Simulation summary

LuScNb<sub>2</sub>Si<sub>2</sub> (space group P4mm) was studied in HSE06, where its electronic density of states near the Fermi level (within about 0.4 eV) equals 0.634 states/eV per atom.
Within r²SCAN, Co<sub>2</sub>AlInO<sub>8</sub> (space group P-1) (on the lattice of Ir2AlInO8) is found to have an average distance from each atom to its closest neighbor of 1.914 Å and a Co-site bond length averaged over the 6 nearest neighbours of 1.913 Å.
Within G0W0+BSE, CuSO4 (space group I-4) (on the lattice of AgSO4) is found to have a ground-state direct-exciton binding energy of 4.030 eV and an excitation energy of the lowest-lying bright excitonic state of 5.007 eV.
Within GGA-PBEsol, La<sub>3</sub>RuSn (space group Fmmm) is found to have an electronic density of states near the Fermi level (within about 0.2 eV) of 1.036 states/eV per atom.
carbon dioxide (space group Pnma) (at 2 GPa) was studied in HSE06+D3, where its m<sub>e</sub>* equals 0.77 m₀.
Within MS-PBEl, LaMn2Sn2 (space group I4/mmm) (remark: not the ground state) is found to have an electronic density of states near the Fermi level (within about 0.2 eV) of 0.704 states/eV per atom, a spin polarisation in the vicinity of the Fermi level of -55.69 % and a largest local magnetic moment (spin contribution) of 3.786 μ_B.
Hg<sub>2</sub>MgTe<sub>3</sub> (space group P-3m1) was studied in HSE06, where its lowest ω<sub>opt</sub>(Γ) (< 0 if imaginary) equals -63.80 cm^-1.
Sr<sub>3</sub>CoC<sub>3</sub>P<sub>2</sub>N (space group Pm) was studied in SevenNet-l3i5 (machine-learned potential), where its ΔH<sub>f</sub> equals -0.40 eV/atom.
Within r²SCAN, Ag<sub>3</sub>BrI<sub>2</sub> (space group Imm2) (remark: without LO-TO splitting) is found to have an ω<sub>max</sub>(Γ) of 127 cm^-1.
Ga<sub>2</sub>BN<sub>3</sub> (space group Imm2) (at 7.5 GPa) was studied in r²SCAN (remark: without LO-TO splitting), where its ω<sub>max</sub>(Γ) equals 937 cm^-1.
Within LDA, Fe<sub>2</sub>NiAlC (space group P4/mmm) is found to have a bulk modulus B of 258 GPa.
cesium nickel trifluoride (space group Pm-3m) was studied in PBEsol+SOC (remark: not the ground state), where its largest local magnetic moment (spin contribution) equals 1.725 μ_B and its magnitude of the largest atomic orbital magnetic moment equals 0.202 μ_B. As measured, CsNiF3 (P63/mmc) has an ordered moment of 2.26 μB (for Ni, neutron diffraction).
Within GGA-PBEsol, Zn<sub>5</sub>CuSiO<sub>8</sub> (space group Immm) is found to have a ΔH<sub>f</sub> of -1.54 eV/atom.
Within r²SCAN, LiSc<sub>2</sub>NbO<sub>6</sub> (space group R3) is found to have a strong optical absorption onset E<sub>onset</sub> at 10 μm⁻¹ of 4.401 eV, a reflectivity at 589 nm of 13.98 %, a 589 nm refractive index of 2.194, an optical extinction coefficient at a wavelength of 589 nm of 0.000, a 193 nm refractive index of 2.378 and an optical extinction coefficient at a wavelength of 193 nm of 1.089.
Hf<sub>3</sub>Te<sub>2</sub>Se (space group R32) was studied in GGA-PBEsol, where its lowest ω<sub>opt</sub>(Γ) (< 0 if imaginary) equals 91.38 cm^-1.
Within MGGAC, VTi<sub>2</sub>Si<sub>3</sub>C<sub>6</sub> (space group P3m1) is found to have a reflectivity at 589 nm of 31.89 %, a 589 nm refractive index of 3.494, an optical extinction coefficient at a wavelength of 589 nm of 0.568, a 193 nm refractive index of 1.769 and an optical extinction coefficient at a wavelength of 193 nm of 1.771.